In5P4Sb (space group I-4)
functional: DFT-PBEsol
unit cell dimension a: 9.472 Å
length of lattice vector c: 6.001 Å

ordered W0.5Mo0.5SSe (space group #8)
functional: DFT (LDA)
remark: doubtful: it includes the strain energy of another functional's geometry
enthalpy of formation: -0.9 eV per atom

Ga3P2As (space group #44)
functional: HSE06@PBE
calculated direct gap E_g,dir: 1.851 eV

(100) Co2NiSi6 surface (space group #71), 7.6 Å film
functional: DFT-PBE
γ_surf: 1.6 J/m^2

(11-20) CuPt-ordered In0.5Ga0.5Sb surface, 6.8 Å film
functional: DFT-r2SCAN
E_vac − E_VBM: 4.8 eV

CdPSe3 (space group #148)
functional: SevenNet-0+D3(BJ) (machine-learned potential)
average volume per atom: 24 Å^3/atom

ordered W0.5Mo0.5Se2 (space group #59)
functional: PBE+D3(BJ)
enthalpy of formation: -0.6 eV per atom

Sn3CGe2 (space group P3m1), (11-20) surface, 6.1 Å film
functional: DFT-PBE
vacuum work function: 4.4 eV

Nb2CuAl (space group #47)
functional: AM05
mean density of states in a window of roughly ±0.4 eV centred on E_F: 0.641 states/eV per atom

(11-20) NbSiC2 surface (space group #186), 6.4 Å film
functional: PET-OMAD-S (machine-learned potential)
γ_surf: 1.8 J/m^2

TiTaNbC3 (space group #107), neutral titanium-site vacancy (V_Ti), 30-atom cell, from the pure elements
functional: PET-OMat-S (machine-learned potential)
formation energy E_f: 5.4 eV

ordered Sn0.2Ge0.8S0.2Te0.8 (space group #8), bismuth substitutional on tellurium (Bi_Te) (site 4 of 4), 1 in 12
functional: DFT (LDA)
calculated largest E_g near the Fermi energy: 0.381 eV
calculated occupied-unoccupied gap: 0.000 eV

Ga2Te5 (space group #87), neutral hydrogen at an interstitial site (H_i), 28-atom cell, Te-rich
functional: PBE+D3
remark: doubtful: it includes the strain energy of another functional's geometry
formation energy E_f: 1.1 eV

(010) ordered Al0.5Ga0.5As surface (space group #8), 7.9 Å film
functional: rSCAN
electron affinity: 3.8 eV

half-Heusler ScPtSb, zirconium substitutional on scandium (Zr_Sc), 1 in 16
functional: DFT-r2SCAN
energy of substitution: 1.3 eV

1T-CoTe2, two-dimensional crystal, 2 layers
functional: rev-vdW-DF2
calculated VBM–CBM gap: 0.0 eV
experiment: bulk CoTe2 (Pnnm): band gap 0 eV (a metal, no gap)